DFT results

MoO3-II in P2_1/m
functional: HSEsol
calculated minimum direct energy gap: 3.962 eV
lab value: MoO3 (orthorhombic alpha-MoO3, Pnma): smallest direct gap = 3.2 eV (nanostructure, diffuse reflectance spectroscopy)